Benchmark for C5H5ON3 (P-1)

Volume
- expt.: 9.62 Å³/atom (122 K, diffraction)
- expt.: 9.55 Å³/atom (10 K, diffraction)
- calculated, r2SCAN+D3(BJ): 9.276 Å³/atom
- calculated, HSE06+D3: 9.55 Å³/atom
- calculated, rVV10: 9.338 Å³/atom
- calculated, vdW-DF3-opt1: 8.998 Å³/atom
- calculated, HSE06+D3(BJ): 9.586 Å³/atom
- calculated, r2SCAN+rVV10: 9.169 Å³/atom